| Crystal | Space group | System | Functional | Remark | Result | experiment |
|---|---|---|---|---|---|---|
| Tl2CdZnF6 | P4/mmm | at 2 GPa | SCAN+rVV10 | - | calculated direct gap E$_g$,dir 4.368 eV | - |
| Ti$_3$Pt$_3$Ge$_2$Pb | No. 119 | - | GGA-PBEsol | - | calculated direct gap E$_g$,dir 0.997 eV | - |
| Sc2InGaN4 | Cmmm | - | HSE | - | calculated direct gap E$_g$,dir 1.756 eV | - |
| RbY$_2$InS$_4$ | No. 187 | - | DD-r2SCANH | - | calculated direct gap E$_g$,dir 3.570 eV | - |
| Be2Zn2SeS3 | C2 | - | HSE | - | calculated direct gap E$_g$,dir 3.868 eV; harmonic average of the effective mass of holes over crystal directions 0.420 m_e | - |
| ordered CdS$_{0.5}$Se$_{0.5}$ | No. 160 | - | r2SCANh+SOC | - | calculated direct gap E$_g$,dir 1.573 eV | - |
| CdB$_2$SiO$_6$ | No. 148 | - | HSE | - | calculated direct gap E$_g$,dir 6.382 eV; harmonic average of the effective mass of holes over crystal directions 1.616 m_e; VRH shear modulus G 83.47 GPa; Hill-averaged Young's modulus 215.8 GPa; elastic stiffness constant C$_{11}$ 420.7 GPa; elastic stiffness constant C$_{12}$ 129.3 GPa | - |
| ZnTe (zinc telluride) | No. 216 | under +1.5% shear between [110] and [001] | HSE | - | calculated direct gap E$_g$,dir 2.179 eV | unstrained ZnTe (F-43m): band gap 2.26 eV (298 K) |
| magnesium aluminate spinel | - | -0.8% biaxial strain parallel to (111) | SCAN0 | - | calculated direct gap E$_g$,dir 8.508 eV | - |
| SiC (silicon carbide) | No. 44 | +3% biaxial strain parallel to (001) | HSE | - | calculated direct gap E$_g$,dir 2.400 eV | unstrained SiC (cubic, F-43m): smallest direct gap 6.0 eV (300 K) |
| Ca$_4$As$_2$BrI | No. 166 | under +4.5% shear between [11$\bar{2}$0] and [1$\bar{1}$00] | r2SCAN0 | - | calculated direct gap E$_g$,dir 3.214 eV | - |
| CaGeS$_2$ | No. 6 | - | evGW0@PBEsol | - | calculated direct gap E$_g$,dir 0.964 eV | - |
| Ti$_3$S$_4$Se$_2$ | No. 8 | - | HSE | doubtful | calculated direct gap E$_g$,dir 0.549 eV | - |
| In$_3$Al$_4$P$_7$ | No. 160 | uniaxial strain ∥ [1$\bar{1}$00]: +1.2% | HSE | - | calculated direct gap E$_g$,dir 2.533 eV | - |
| AlB$_4$N$_5$ | No. 119 | uniaxial strain ∥ [110]: -2% | GW (G0W0 from r2SCAN) | - | calculated direct gap E$_g$,dir 5.297 eV | - |
| ordered Cd$_{0.25}$Hg$_{0.75}$Te | No. 121 | external pressure of 3 GPa | HSE | - | calculated direct gap E$_g$,dir 0.482 eV | - |
| RbC | No. 189 | - | GW (G0W0 from PBEsol) | - | calculated direct gap E$_g$,dir 5.476 eV | - |
| Sr2HfTe4 | Pbam | - | MGGAC | - | calculated direct gap E$_g$,dir 1.008 eV | - |
| TiSn2S5Se | P3m1 | - | HSEsol | - | calculated direct gap E$_g$,dir 0.926 eV | - |
| MgGeN2 | R3m | +1% uniaxial strain along [0001] | r2SCAN50 | - | calculated direct gap E$_g$,dir 4.658 eV; strain energy E$_s$ 1.142 meV per atom; stress along the uniaxial loading direction (positive for tension) 3.346 GPa | MgGeN2 (Pna21): band gap 4.28 eV (film, optical transmittance) |
| Tl2PdHgCl6 | C2/m | - | HSE | - | calculated direct gap E$_g$,dir 2.958 eV | - |
| ordered InSb$_{0.75}$P$_{0.25}$ | No. 8 | with the lattice vectors of In$_4$As$_3$P | B1WC | - | calculated direct gap E$_g$,dir 0.982 eV | - |
| ordered Sn$_{0.25}$Si$_{0.125}$Ge$_{0.625}$ | No. 8 | +1% biaxial strain parallel to (001) | revM06 | - | calculated direct gap E$_g$,dir 1.553 eV | - |
| ordered AlAs$_{0.5}$Sb$_{0.5}$ | No. 160 | uniaxial strain ∥ [11$\bar{2}$0]: -1% | HSE | - | calculated direct gap E$_g$,dir 1.111 eV | - |